Simulation summary

Calculations on PdFeMn (space group P3m1, no. 156) with GGA-PBEsol (remark: not the ground state) yield a volume of 13 Å³/atom.

With MACE-MPA-0 (machine-learned potential), we obtain for GaInN2 (space group Pmn2_1, no. 31) (-1% strain applied along the [010] axis) a volume of 14 Å³/atom.

Calculations on IrNiSi (space group P63/mmc) with GGA-PBEsol yield a volume of 12 Å³/atom.

Experiment gives unstrained CuAl2 (I4/mcm) a volume of 14.96 Å³/atom (diffraction). With EAM (force field), we obtain for theta-CuAl2 (space group I4/mcm, no. 140) ((001) plane strained biaxially by +2%) a volume of 15 Å³/atom.

With GGA-PBE, we obtain for NiPdGeSi (space group Pmn2_1, no. 31) a volume of 14 Å³/atom.

Calculations on CdZn2Te3 (space group C2221) (+0.75% biaxial strain in the (100) plane) with bond-order (force field) yield a volume of 30 Å³/atom.

In the lab, La (Fm-3m) shows a volume of 37.13 Å³/atom (diffraction). Calculations on fcc lanthanum metal (space group Fm-3m, no. 225) with GGA-PBEsol yield a volume of 34 Å³/atom.

Calculations on GeSi5C5Sn (space group Pm, no. 6) with PET-MAD-S 1.6 (machine-learned potential) yield a volume of 13 Å³/atom.

With GGA-PBE, we obtain for CdHgSeTe (space group I-4m2) a volume of 33 Å³/atom.

Calculations on cesium sodium indium chloride (space group Fm-3m, no. 225) ((001) plane strained biaxially by -1.6%) with PET-OMAD-S+D3(BJ) (machine-learned potential) yield a volume of 27 Å³/atom.

With optB88-vdW, we obtain for HfWSTe3 (space group P3m1, no. 156) a volume of 27 Å³/atom.

As measured, YNbO4 (C2/c) has a volume of 12.36 Å³/atom (diffraction). Calculations on YNbO4 (space group P-4m2) with SevenNet-0+D3(BJ) (machine-learned potential) yield a volume of 11 Å³/atom.

Calculations on Fe8NbHf3 (space group P3m1, no. 156) (+1.6% strain applied along the [0001] axis) with SevenNet-l3i5 (machine-learned potential) yield a volume of 14 Å³/atom.

As measured, unstrained ZrO2 (P21/c) has a volume of 11.72 Å³/atom (diffraction). With GGA-PBE, we obtain for monoclinic ZrO2 (space group P21/c) (+3% biaxial strain in the (001) plane) a volume of 12 Å³/atom.

With LDA, we obtain for Sn2Mn3V3 (space group Pm, no. 6) (pressure: 5 GPa) (remark: doubtful) a volume of 13 Å³/atom.

Experimentally, unstrained Nb (Im-3m) has a volume of 18.07 Å³/atom (diffraction). With MEAM (force field), we obtain for Nb (space group Im-3m) (+2% biaxial strain in the (001) plane) a volume of 18 Å³/atom.

Calculations on AlBN2 (space group Cm, no. 8) with PET-MAD-S 1.6 (machine-learned potential) yield a volume of 9 Å³/atom.

Calculations on MgPbSeTe (space group P3m1, no. 156) with r²SCAN yield a volume of 37 Å³/atom.

As measured, NbO2 (I41/a) at ambient pressure has a volume of 11.68 Å³/atom (diffraction). With optB88-vdW, we obtain for niobium(IV) oxide (space group Fm-3m, no. 225) (pressure: 6 GPa) a volume of 10 Å³/atom.

When unstrained PbBr2 (Pnma) is measured, the volume is 30.34 Å³/atom (diffraction). Calculations on plumbous bromide (space group Cmce, no. 64) ((001) plane strained biaxially by -0.5%) with rev-vdW-DF2 yield a volume of 36 Å³/atom.

Calculations on Pt3Cd4 (space group C2/m) (-1.5% biaxial strain in the (001) plane) with r²SCAN yield a volume of 20 Å³/atom.

Measurements on GaV4S8 (F-43m) find a volume of 17.34 Å³/atom (diffraction). Calculations on cubic GaV4S8 with r²SCAN yield a volume of 18 Å³/atom.

Calculations on Zr7HfN8 (space group C2/m, no. 12) ((001) plane strained biaxially by -0.75%) with GGA-PBEsol yield a volume of 12 Å³/atom.

Calculations on MnCoSe (space group F-43m) with GGA-PBEsol yield a volume of 14 Å³/atom.

Calculations on Co4GeSi3 (space group R3) (-3.6% biaxial strain in the (10-10) plane) with GGA-PBEsol yield a volume of 11 Å³/atom.

Measurements on unstrained TiO2 (P42/mnm) find a volume of 10.39 Å³/atom (300 K, diffraction). Calculations on rutile titanium(IV) oxide ((001) plane strained biaxially by +1%) with GFN1-xTB (tight binding) yield a volume of 9 Å³/atom.

Calculations on CdHgSe2 (space group R3m) with GGA-PBEsol yield a volume of 29 Å³/atom.

With PET-MAD-S 1.6 (machine-learned potential), we obtain for Sn3Ge3N8 (space group R3, no. 146) ((0001) plane strained biaxially by +1.6%) a volume of 13 Å³/atom.

Calculations on Co6WTa (space group P-6m2, no. 187) (+1.2% strain applied along the [11-20] axis) with GGA-PBEsol yield a volume of 11 Å³/atom.

With GGA-PBEsol, we obtain for Mg2CdO3 (space group C2/m) (-0.75% biaxial strain in the (100) plane) a volume of 11 Å³/atom.

Calculations on ScCs3Br6 (space group Fm-3m, no. 225) with r²SCAN yield a volume of 44 Å³/atom.

Calculations on AlBaSiH (space group P3m1, no. 156) ((0001) plane strained biaxially by +1%) with LDA yield a volume of 20 Å³/atom.